Computed values

| Formula | Symmetry | System | Functional | Remark | Result | experimental value |
|---|---|---|---|---|---|---|
| AsCu$_2$PSi$_2$Zr$_2$ | P4mm | - | GGA-PBEsol | without LO-TO splitting | highest-frequency Γ mode without LO–TO splitting 328 cm-1 | - |
| sodium rubidium sulfide (NaRbS) | P4$_2$/mmc | - | PET-OMAD-S (machine-learned potential) | - | lowest Γ-point phonon frequency excluding acoustic modes (imaginary reported as negative) -37.23 cm-1 | - |
| K2 Mg1 Si1 Te4 | No. 82 | - | HSE06 | - | electron effective mass 0.96 mₑ | - |
| intermetallic Mg$_4$LaAg | P4/mmm | - | MACE-MPA-0 (machine-learned potential) | without LO-TO splitting | highest-frequency Γ mode without LO–TO splitting 221 cm-1 | - |
| zinc telluride | P6$_4$22 | - | SOGGA | - | volume 24.7 Å3/atom | ZnTe (F-43m): volume = 28.08 Å³/atom (diffraction) |
| Ba$_2$F$_2$OSe$_2$V$_2$ | I4/mmm | +1.5% [100] uniaxial strain | r²SCAN | not the ground state | mass per unit volume 5.571 g/cm^3 | - |
| Ga$_2$O$_{11}$Si$_4$ | P-1 | - | r²SCAN+rVV10 | - | volume 13.4 Å3/atom | - |
| Sr2Fe2OS2H2 | I4/mmm | - | MACE-MPA-0 (machine-learned potential) | without LO-TO splitting | highest-frequency Γ mode without LO–TO splitting 854 cm-1 | - |